Compound & Space group & Case & Functional & Cell volume per atom [Å^3/atom] & measured \\
\hline
cubic perovskite barium titanate & - & - & DFT (LDA) & 12.2 & volume = 12.86 Å³/atom (diffraction) \\
Co2HfSi2 & I4/mmm, #139 & +0.8% equibiaxial strain in (001) & DFT-PBE & 13.5 & - \\
Zn2Sn3O8 & P63mc, #186 & - & DFT-PBEsol & 12.2 & - \\
CaMnN2 & P63/mmc, #194 & +1.5% equibiaxial strain in (11-20) & DFT-PBE & 11.2 & - \\